Q: What does DFT (LDA) give for intermetallic TiWAl (space group #42)?
A: The average volume per atom is 15 Å³ per atom.

Q: What does DFT-PBEsol give for AlPSe4 (space group I-4)?
A: The calculated density is 4.067 g cm⁻³, the average distance from each atom to its closest neighbor is 2.259 Å, the unit-cell parameter a is 5.784 Å, the length of lattice vector c is 9.125 Å and the mean first-shell distance ⟨R⟩ for the Se site is 2.228 Å.

Q: What does PBEsol+D3(BJ) give for Sb2SSeTe (space group P2_1/m, #11) ((010) in-plane biaxial strain of +2%)?
A: The computed energy band gap is 0.2 eV.

Q: What does DFT-PBEsol give for BaSr3Mg2As4 (space group Cm) (-0.75% uniaxial strain along [001])?
A: The frequency of the lowest Γ-point optical mode (negative values denote imaginary frequencies) is 68.35 cm-1.

Task: estimate the r2SCAN+SOC result for MgLu<sub>2</sub>GeO<sub>6</sub> (space group #146) (-2.4% biaxial strain in the (0001) plane).
Answer: strain energy E<sub>s</sub> 16.55 meV atom⁻¹ and average in-plane normal stress (+ tensile, − compressive) -10.19 GPa

Task: estimate the DFT-PBEsol result for Al<sub>4</sub>PAs<sub>3</sub> (space group #115) (+3% biaxial strain in the (001) plane, other dimensions held).
Answer: strain energy E<sub>s</sub> 19.74 meV atom⁻¹ and average in-plane normal stress (+ tensile, − compressive) 4.505 GPa

Q: What does HSE06+D3 give for Be2Br3I (space group Cm)?
A: The computed energy band gap is 6.1 eV.

Q: What does DFT-r2SCAN give for CdN<sub>6</sub> (cadmium nitride) (space group #5)?
A: The unit-cell parameter a is 13.95 Å, the lattice parameter b is 5.420 Å, the length of lattice vector c is 5.435 Å, the calculated density is 3.255 g cm⁻³, the average distance from each atom to its closest neighbor is 1.315 Å and the conventional unit-cell parameter β is 102.6 °.
Experiment gives CdN6 (Pbca) a density of 3.24 g/cm³.

Q: What does DFT-PBEsol give for GaAl5N6 (space group P3m1) (remark: without LO-TO splitting)?
A: The highest-frequency Γ mode without LO–TO splitting is 850 cm-1.

Q: What does DFT-r2SCAN give for CsRb<sub>2</sub>TaPo<sub>4</sub> (space group #121)?
A: The frequency of the lowest Γ-point optical mode (negative values denote imaginary frequencies) is 28.13 cm-1, the average electronic part of the relative permittivity is 4.950 and the zero-frequency electronic refractive index (directional average) is 2.225.

Task: estimate the DFT (LDA) result for intermetallic Zn<sub>7</sub>Al (space group #225).
Answer: computed energy band gap 0.0 eV

Task: estimate the MACE-MPA-0 (machine-learned potential) result for strontium hafnium oxide (SrHfO<sub>3</sub>) (space group #63) (on the lattice of SrPtO3).
Answer: frequency of the lowest Γ-point optical mode (negative values denote imaginary frequencies) 58.43 cm-1

Q: What does r2SCAN+rVV10 give for Cr7Ir (space group I4/mmm) (remark: doubtful)?
A: The formation energy per atom is 0.0 eV per atom.

Task: estimate the r2SCAN+D3(BJ)-ATM result for beta-germanium(IV) nitride (space group #176) (remark: without LO-TO splitting).
Answer: highest-frequency Γ mode without LO–TO splitting 923 cm-1
Measurements on Ge3N4 (Fd-3m) find a highest zone-centre phonon of 856 cm⁻¹ (powder, Raman spectroscopy).

Q: What does r2SCAN-L give for intermetallic V<sub>2</sub>Sn (space group #139) (at 9 GPa)?
A: The density of states N(E) averaged over approximately E<sub>F</sub> ± 0.2 eV is 0.656 states/eV per atom and the avg. Fermi velocity v<sub>F</sub> is 3.244 10⁵ m/s.

Q: What does PET-OMat-S (machine-learned potential) give for TiNb2CN2 (space group P3m1)?
A: The elastic constant C<sub>44</sub> is 89.09 GPa, the VRH Poisson's ratio is 0.278, the polycrystalline longitudinal sound velocity is 8.081 km/s, the transverse acoustic velocity v<sub>T</sub> in polycrystalline form is 4.481 km/s and the elastic Debye temperature θ<sub>D</sub> is 668.8 K.

Q: What does PET-OMat-S (machine-learned potential) give for NiZrF<sub>6</sub> (nickel zirconium fluoride) (space group #225) (+1.5% biaxial strain in the (001) plane, other dimensions held) (remark: without LO-TO splitting)?
A: The highest-frequency Γ mode without LO–TO splitting is 629 cm-1.

Q: What does HISS give for Nb2RuAg (space group P4/mmm) (remark: without LO-TO splitting)?
A: The highest-frequency Γ mode without LO–TO splitting is 260 cm-1.

Q: What does rVV10 give for ScZnAlO<sub>4</sub> (scandium zinc aluminum oxide) (space group #160) (+2.4% uniaxial strain along [0001])?
A: The strain energy E<sub>s</sub> is 4.194 meV atom⁻¹ and the uniaxial stress (tension positive) is 5.149 GPa.

Task: estimate the DFT-r2SCAN result for MgCdPt2In2 (space group P-4m2) (+2% biaxial strain in the (001) plane, other dimensions held).
Answer: frequency of the lowest Γ-point optical mode (negative values denote imaginary frequencies) 72.14 cm-1

Task: estimate the TASK result for MgAl<sub>2</sub>GeO<sub>6</sub> (space group #146).
Answer: m<sub>h</sub>* (harmonic average over directions) 2.359 m0

Q: What does LDA (VWN) give for ZnHgTe<sub>2</sub> (zinc mercury telluride) (space group #115)?
A: The computed energy band gap is 0.0 eV.

Q: What does DFT-HSE06 give for intermetallic MgLaCu<sub>2</sub> (space group #225)?
A: The frequency of the lowest Γ-point optical mode (negative values denote imaginary frequencies) is 54.00 cm-1.

Task: estimate the PET-OMat-S (machine-learned potential) result for CdHgZn<sub>3</sub>S<sub>3</sub>Te<sub>2</sub> (space group #8).
Answer: formation energy per atom -0.5 eV per atom